With r2SCAN meta-GGA, we obtain for GaSc2N3 (Cmcm, No. 63) a unit cell dimension a of 3.551 angstrom, a b lattice parameter of 19.00 angstrom, a length of lattice vector c of 4.503 angstrom, a mass density of 4.409 g/cm3, a nearest-neighbor distance averaged over all atoms of 2.035 angstrom and a min. Ga–1NN distance of 1.929 angstrom.

With HSE06 hybrid DFT, we obtain for VNi4Si5 (P3m1, No. 156) a ΔHf of -0.3 eV atom⁻¹.

Calculations on Au5Sn (R32) (+3% biaxial strain in the (0001) plane, other dimensions held) with mBEEF (remark: doubtful: the k-mesh, or the interpolation on it, may be too coarse) yield a mean density of states in a window of roughly ±0.2 eV centred on EF of 0.309 states/eV per atom.

Calculations on TiSnS2Se2 (P-3m1, No. 164) with rev-vdW-DF2 yield an average volume per atom of 23 Å³ per atom.

With r2SCAN meta-GGA, we obtain for La2ScO2 (I4/mmm) an average volume per atom of 28 Å³ per atom.

Calculations on Sr2UCu2S5 (C2/m, No. 12) (+1% [001] uniaxial strain) with DFT-LDA yield a magnetization M of 0.2 μB/atom.

With BEEF-vdW, we obtain for Mn3Pd4In (I4/mmm, No. 139) (remark: not the ground state; doubtful: it relaxed to a cell whose proportions differ from the given one's by over 8%) an average volume per atom of 16 Å³ per atom.

Calculations on eta-AuSn4 (Ccce, No. 68) (+3% [010] uniaxial strain) with r2SCAN+D3(BJ) yield a mean density of states in a window of roughly ±0.2 eV centred on EF of 0.422 states/eV per atom.

Calculations on RhNi7 (Fm-3m, No. 225) with PET-OMat-S (machine-learned potential) yield an isotropic shear modulus μ (Hill approximation) of 95.20 GPa, a polycrystalline Young's modulus (Hill) of 246.6 GPa, an elastic stiffness c11 of 279.5 GPa, an elastic stiffness c12 of 160.9 GPa, an elastic stiffness c44 of 130.7 GPa and a Voigt-Reuss-Hill Poisson ratio ν_VRH of 0.295.

With HSE06 hybrid DFT, we obtain for Be3HgS4 (P-43m, No. 215) (using the Be3HgSe4 cell parameters) an elastic stiffness c44 of 35.22 GPa, a Voigt-Reuss-Hill Poisson ratio ν_VRH of 0.185, a longitudinal sound velocity vl (polycrystalline) of 4.845 km s⁻¹, a polycrystalline transverse sound velocity of 3.012 km s⁻¹ and a Debye temperature ΘD from the average sound velocity of 365.0 K.

With HSE06 hybrid DFT, we obtain for LaF3 (P63/mmc) (+2% uniaxial strain along [0001]) a calculated bandgap of 9.6 eV. Experiment gives unstrained LaF3 (P-3c1) a band gap of 10.0 eV (approximate).

Calculations on strontium dioxide (SrO2) (Pnma, No. 62) with PET-MAD-S 1.6 (machine-learned potential) (remark: doubtful: it relaxed to a cell whose proportions differ from the given one's by over 8%) yield an average volume per atom of 17 Å³ per atom. Experiment gives SrO2 (I4/mmm) a volume of 13.76 Å³/atom (diffraction).

With DFT (PBEsol), we obtain for MgMnRh2 (R-3m) an average volume per atom of 14 Å³ per atom.

With r2SCAN meta-GGA, we obtain for Mn2CuGa (P4/mmm, No. 123) a mean density of states in a window of roughly ±0.2 eV centred on EF of 0.460 states/eV per atom, a Fermi-surface average of vF of 5.644 10⁵ m/s, a spin polarization near the Fermi level of -20.87 % and a highest spin moment of any atom of 3.701 μB.

Calculations on InGa2Al3As6 (P3m1, No. 156) (using the InGa2Al3P6 cell parameters) with PET-OMat-S (machine-learned potential) yield an isotropic shear modulus μ (Hill approximation) of 30.16 GPa, a polycrystalline Young's modulus (Hill) of 82.42 GPa, an elastic stiffness c11 of 143.6 GPa, an elastic stiffness c12 of 90.05 GPa, an elastic stiffness c13 of 68.69 GPa and an elastic stiffness c33 of 182.7 GPa.

With LDA (VWN), we obtain for PuZn2 (Fd-3m, No. 227) a magnetization M of 1.8 μB/atom.

With SevenNet-l3i5+D3(BJ) (machine-learned potential), we obtain for CClN (Pmmn, No. 59) (remark: doubtful: it relaxed to a cell whose proportions differ from the given one's by over 8%) an average volume per atom of 19 Å³ per atom. In experiments on CClN (Pmmn), the volume is 21.63 Å³/atom (diffraction).

With DFT (PBEsol), we obtain for ordered Ba0.5Sr0.5ZnSn (P-3m1, No. 164) ((0001) in-plane biaxial strain of -2.4%, no out-of-plane cell relaxation) a mean density of states in a window of roughly ±0.2 eV centred on EF of 0.277 states/eV per atom, a strain energy Es of 13.78 meV atom⁻¹ and a half-trace of the in-plane stress tensor (compression negative) of -3.275 GPa.

Calculations on SrZrSeO6 (P312, No. 149) with HSE06 hybrid DFT yield a mass density of 4.681 g/cm3, a nearest-neighbor distance averaged over all atoms of 1.914 angstrom, a unit cell dimension a of 5.240 angstrom, a length of lattice vector c of 5.279 angstrom and a mean distance d_avg of the 6 nearest atoms from the Se site of 1.797 angstrom.

Calculations on CaHfSiO5 (C2/c) with SCAN0 yield a calculated bandgap of 7.8 eV.

Calculations on Mn2Fe2PtNi3 (I4mm) with r2SCAN meta-GGA (remark: doubtful: it relaxed to a cell whose proportions differ from the given one's by over 8%) yield an average volume per atom of 12 Å³ per atom.

Calculations on C12H14MnN4O14 (P-1, No. 2) with BEEF-vdW (remark: without LO-TO splitting) yield a highest Γ-point phonon frequency of 3743 cm^-1.

Calculations on Cd5Sn3 (P4/mmm, No. 123) with DFT (PBEsol) (remark: without LO-TO splitting) yield a highest Γ-point phonon frequency of 114 cm^-1.

Calculations on ordered BaCuCrTe0.5S2.5 (Pm, No. 6) with PBEsol+DMFT yield a largest local d moment surviving at long times in the paramagnet of 3.219 μB and a largest instantaneous d-shell magnetic moment of 3.414 μB.

Calculations on V2W7 (P-3m1, No. 164) with DFT (PBEsol) yield an average volume per atom of 15 Å³ per atom.

Calculations on BaHfSb2O8 (P-3m1, No. 164) with r2SCAN meta-GGA yield a conduction-band effective mass of 0.44 mₑ.

Calculations on D0a TiCu3 with BEEF-vdW yield a ΔHf of -0.1 eV atom⁻¹.

Calculations on MgNi2Al (Fm-3m, No. 225) with r2SCAN meta-GGA yield a longitudinal sound velocity vl (polycrystalline) of 6.230 km s⁻¹, a polycrystalline transverse sound velocity of 3.286 km s⁻¹ and a Debye temperature ΘD from the average sound velocity of 470.8 K.

Calculations on Cr3FeCo4 (I4/mmm, No. 139) (ε_biax = +3% in the (001) plane) with PET-OMat-S (machine-learned potential) yield an average volume per atom of 11 Å³ per atom.

Calculations on CsTaF6 (R-3m) with PET-MAD-S 1.6 (machine-learned potential) (remark: without LO-TO splitting) yield a highest Γ-point phonon frequency of 674 cm^-1.

Calculations on CrMoPt2Ni12 (Cmmm, No. 65) with optB88-vdW yield a calculated bandgap of 0.0 eV.

Calculations on tetragonal TiRh (ε_biax = +1% in the (001) plane) with HSE06 hybrid DFT yield a mean density of states in a window of roughly ±0.2 eV centred on EF of 0.767 states/eV per atom and a Fermi-surface average of vF of 5.396 10⁵ m/s.